Ca2SbPO6 (Fm-3m) (at 8 GPa) was studied in GGA-PBE, where its mean atomic volume equals 11.6 Å³/atom.

WTi3 (R-3m) was studied in GGA-PBE, where its E_f equals 0.05 eV atom⁻¹.

Within GGA-PBEsol, Sn3SiO8 (C2/m) is found to have a harmonic average of the effective mass of holes over crystal directions of 1.467 m_e.

Cd3ZnS4 (Cm) (uniaxially strained by +2.4% along [100]) was studied in MACE-MPA-0 (machine-learned potential), where its mean atomic volume equals 24.8 Å³/atom.

Within GGA-PBEsol, Na4CdTl3 (P-4m2) (-3% (100) biaxial strain) is found to have a density of states within about 0.2 eV of the Fermi energy of 0.268 states/eV per atom.

Within PBE+D2, chalcopyrite cadmium tin diarsenide is found to have a mean atomic volume of 27.6 Å³/atom.

Within GGA-PBE, BiPb2TaO6 (Fm-3m) is found to have a mean atomic volume of 15.9 Å³/atom.

Within TPSS, RuPtCu2Al8 (C222) (-2.25% biaxial strain in the (001) plane) is found to have a calculated band gap of 0.00 eV.

SnHgSe2 (R-3m) was studied in GGA-PBE, where its E_f equals -0.24 eV atom⁻¹.

GeSi3 (Cm) (-0.5% uniaxial strain along [100]) was studied in GGA-PBEsol, where its largest Si–ligand distance in the first coordination shell equals 2.409 Å and its average strain perpendicular to the loading direction equals 0.106 %.

Within GGA-PBEsol, Ge2Sn2S3Se (Pm) is found to have a ⟨dNN⟩ (Ge site, 6-fold coordination) of 2.740 Å.

CdCuO2 (R3m) (uniaxially strained by +1% along [0001]) was studied in SCAN, where its density of states within about 0.2 eV of the Fermi energy equals 0.572 states/eV per atom, its average electron speed at the Fermi level equals 1.782 10⁵ m/s, its spin polarization ratio near the Fermi energy equals -93.00 % and its largest local magnetic moment (spin contribution) equals 0.622 μ_B.

Within MACE-MPA-0 (machine-learned potential), TiSi5C6 (P3m1) is found to have an E_f of -0.21 eV atom⁻¹.

Within WC, Bi2YLuO6 (P3m1) is found to have a calculated smallest valence-to-conduction band gap at the same k-point of 1.806 eV.

Within LDA, NbWMo2 (Pm) (+3% (001) biaxial strain) is found to have a density of states within about 0.2 eV of the Fermi energy of 0.456 states/eV per atom.

Within GGA-PBE, Ga2YN3 (Immm) is found to have a calculated band gap of 0.79 eV.

half-Heusler MnNiSb (F-43m) was studied in GGA-PBEsol, where its magnetization M equals 1.33 μB/atom. As measured, MnNiSb (F-43m) has a saturation moment per atom of 1.3 μB (half-Heusler, approximate value).

Cu3Au-type MnNi3 (-0.5% (111) biaxial strain) was studied in GGA-PBEsol, where its mean atomic volume equals 10.7 Å³/atom. Experiment gives unstrained MnNi3 (Pm-3m) a volume of 11.60 Å³/atom (diffraction).

Au3CuSn4 (C2/m) was studied in LDA, where its mean atomic volume equals 20.9 Å³/atom.

Within GW (G₀W₀@PBE), Mg2ZnO3 (Immm) is found to have a calculated smallest valence-to-conduction band gap at the same k-point of 5.528 eV.

SnSi2O6 (C2) was studied in PBE0@PBE, where its calculated band gap equals 5.99 eV.

Within GGA-PBEsol, Li2ZnSnH8 (P-1) (at 5 GPa) is found to have a mass per unit volume of 3.376 g/cm³, an average nearest-neighbor distance of 1.708 Å and a ⟨dNN⟩ (Sn site, 9-fold coordination) of 2.228 Å.

SrNi5As3 (Cmcm) was studied in GGA-PBE, where its lattice parameter a equals 3.767 Å, its lattice parameter b equals 12.24 Å and its cell parameter along the c axis equals 11.92 Å.

CaMnSnO4 (Imma) was studied in GGA-PBE, where its E_f equals -1.96 eV atom⁻¹.

Within WC, MgCdZn2S4 (P3m1) (P3m1 site ordering, fraction of unlike pairs = 10%) (remark: doubtful: it includes the strain energy of another functional's geometry) is found to have an E_f of -0.88 eV atom⁻¹.

Within GGA-PBEsol, Ti2Pt2SiGe (P-4m2) is found to have a calculated smallest valence-to-conduction band gap at the same k-point of 0.896 eV.

Within MACE-MPA-0 (machine-learned potential), Ga3PBiSb (Cm) is found to have a mean atomic volume of 27.2 Å³/atom.

RbNaH2 (P4/mmm) was studied in GGA-PBE (remark: doubtful), where its harmonic average of the effective mass of holes over crystal directions equals 0.905 m_e.

A sheet of WMoSe4 (+1.5% in-plane biaxial strain) was studied in SevenNet-0 (machine-learned potential), where its energy relative to the unstrained structure equals 5.849 meV/atom and its mean in-plane stress (σxx + σyy)/2 (negative in compression) equals 1.903 N/m.

MnRuCo2Pb2 (P-3m1) (uniaxially strained by +0.75% along [1-100]) was studied in GGA-PBE, where its mean atomic volume equals 16.0 Å³/atom.

Within GGA-PBEsol, BaSrZr2O6 (P4/mmm) (+2% (001) biaxial strain) is found to have a lattice parameter a of 4.245 Å, a cell parameter along the c axis of 8.248 Å, a mass per unit volume of 5.623 g/cm³, an average nearest-neighbor distance of 2.261 Å, a minimum first-shell coordination distance d_min of Sr of 2.923 Å and a largest Sr–ligand distance in the first coordination shell of 3.002 Å.

Within GGA-PBE, TaNbC2 (P-6m2) (uniaxially strained by +3% along [11-20]) is found to have a mean atomic volume of 13.2 Å³/atom.